First-principles data

Q: What does r2SCANh give for L12 Mn₃Ir?
A: The average volume per atom is 14.6 Å3/atom.

As measured, NbRh3 (Pm-3m) has a volume of 14.43 Å³/atom (diffraction).
Task: estimate the BEEF-vdW result for NbRh₃ [Pm3̄m].
Answer: average volume per atom 14.9 Å3/atom

Measurements on Pb2Nb2O3(SeO3)4 (C2/c) find a volume of 15.45 Å³/atom (293 K, diffraction).
Task: estimate the optB88-vdW result for Pb₂Nb₂O₃(SeO₃)₄ [C2/c].
Answer: average volume per atom 15.8 Å3/atom

Q: What does HSEsol give for RbC8 [Fddd]?
A: The average volume per atom is 12.9 Å3/atom.

When BPO4 (I-4) is measured, the volume is 10.38 Å³/atom (diffraction).
Task: estimate the vdW-DF-cx result for cristobalite-like BPO₄.
Answer: average volume per atom 10.5 Å3/atom

Experiment gives Fe2(SeO3)3 (P63/m) a volume of 14.04 Å³/atom (293 K, diffraction).
Q: What does vdW-DF3-opt2 give for Fe2(SeO3)3 [P63/m]?
A: The average volume per atom is 14.0 Å3/atom.

As measured, La2O3 (Ia-3) has a volume of 18.62 Å³/atom (diffraction).
Q: What does PET-OMATPES (a learned potential that was trained on r2SCAN), at its own relaxed structure and not DFT's give for cubic La₂O₃?
A: The average volume per atom is 18.3 Å3/atom.

Experimentally, Cd (P63/mmc) has a volume of 21.59 Å³/atom (diffraction).
Task: estimate the revPBE result for hcp Cd [P63/mmc].
Answer: average volume per atom 23.9 Å3/atom

Experiment gives GaBr3 (P21/c) a volume of 32.76 Å³/atom (diffraction).
Task: estimate the revTPSS result for GaBr₃ [P2₁/c] (remark: it relaxed far from the starting structure).
Answer: average volume per atom 53.3 Å3/atom

As measured, ZrCo2 (Fd-3m) has a volume of 13.89 Å³/atom (diffraction).
Q: What does PBE0 give for C15 ZrCo2 [Fd-3m]?
A: The average volume per atom is 15.3 Å3/atom.

Experiment gives Sc5Sn3 (P63/mcm) a volume of 22.85 Å³/atom (diffraction).
Q: What does MACE-MPA-0 (a learned potential that was trained on PBE), at its own relaxed structure and not DFT's give for Sc₅Sn₃ [P6₃/mcm]?
A: The average volume per atom is 23.6 Å3/atom.

When Cs2AgInCl6 (Fm-3m) is measured, the volume is 28.68 Å³/atom (213 K, diffraction).
Task: estimate the rev-vdW-DF2 result for elpasolite Cs₂AgInCl₆.
Answer: average volume per atom 28.8 Å3/atom

Measurements on Sn2Ta2O7 (Fd-3m) find a volume of 13.08 Å³/atom (diffraction).
Task: estimate the rev-vdW-DF2 result for Sn₂Ta₂O₇ [Fd3̄m].
Answer: average volume per atom 13.8 Å3/atom

Q: What does PBE+D3 give for Cd2SiO4 [Fddd]?
A: The average volume per atom is 12.7 Å3/atom.

In experiments on LaRu2 (Fd-3m), the volume is 19.05 Å³/atom (diffraction).
Q: What does revPBE give for C15 LaRu₂ [Fd3̄m]?
A: The average volume per atom is 19.4 Å3/atom.

Task: estimate the HSEsol result for Al₂SiO₄(OH)₂ [Pnma].
Answer: average volume per atom 8.0 Å3/atom